DFT results

| Formula | Symmetry | Functional | Remark | ω_max(Γ) [cm^-1] | experiment |
|---|---|---|---|---|---|
| Y₂ScN₃ | C2/m | B3LYP | without LO-TO splitting | 602 | - |
| γ-Fe₂SiO₄ | - | r2SCAN+U | without LO-TO splitting | 836 | Fe2SiO4 (Pnma): highest zone-centre phonon 947 cm⁻¹ (293 K, polarized Raman spectroscopy) |
| SrMg₃SiN₄ | I4₁/a | r2SCANh | without LO-TO splitting | 859 | - |
| PbNi₂V₂O₈ | I4₁cd | DFT-r2SCAN | without LO-TO splitting | 890 | - |
| Ca₂LaRuO₆ | Pc | DFT-r2SCAN | without LO-TO splitting | 701 | - |
| ZnCo3Fe8O16 | P-4m2 | r2SCAN+U | without LO-TO splitting | 661 | - |
| crednerite CuMnO₂ | - | DFT-r2SCAN | without LO-TO splitting | 683 | highest zone-centre phonon 688.7 cm⁻¹ (powder, Raman scattering) |
| LiBeBO₃ | P-1 | PBE0 | without LO-TO splitting | 1355 | - |
| corundum-type In₂O₃ | R-3c | PBE0 | without LO-TO splitting | 623 | highest zone-centre phonon 590.3 cm⁻¹ (powder, room-temperature Raman scattering) |
| Mg₂CdO₃ | P-3m1 | r2SCAN0 | without LO-TO splitting | 629 | - |
| β-La₂WO₆ | P2₁2₁2₁ | DFT-r2SCAN | without LO-TO splitting | 872 | - |
| SrTaF₇ | P2₁/m | r2SCAN0 | without LO-TO splitting | 683 | - |
| GaAl₃N₄ | Pm | DFT-r2SCAN | without LO-TO splitting | 748 | - |
| Gd₃YO₆ | Ia-3 | DFT-r2SCAN | without LO-TO splitting | 571 | - |
| K2CuNbSe4 | Fddd | HSEsol | without LO-TO splitting | 338 | - |
| Fe₂Mo₃O₁₂ | Pbcn | r2SCAN+U+rVV10 | without LO-TO splitting | 1003 | - |
| TbCuTe₂ | P3m1 | r2SCANh | without LO-TO splitting | 162 | - |
| orthorhombic perovskite YScO₃ | - | DFT-r2SCAN | without LO-TO splitting | 667 | - |
| ZnInAlO4 | Cmcm | r2SCANh | without LO-TO splitting | 800 | - |
| Mg2HgF6 | P42/mnm | DFT-r2SCAN | without LO-TO splitting | 531 | - |
| Pr2Ti2O5S2 | I4/mmm | r2SCANh | without LO-TO splitting | 906 | - |
| Mg₃Si₉B₃₆C | R3m | DFT-r2SCAN | without LO-TO splitting | 1092 | - |
| AlAs | - | HSEsol | without LO-TO splitting | 365 | highest zone-centre phonon 363 cm⁻¹ (zinc blende, Raman) |
| chalcopyrite LiInSe₂ | - | r2SCAN+rVV10 | without LO-TO splitting | 359 | - |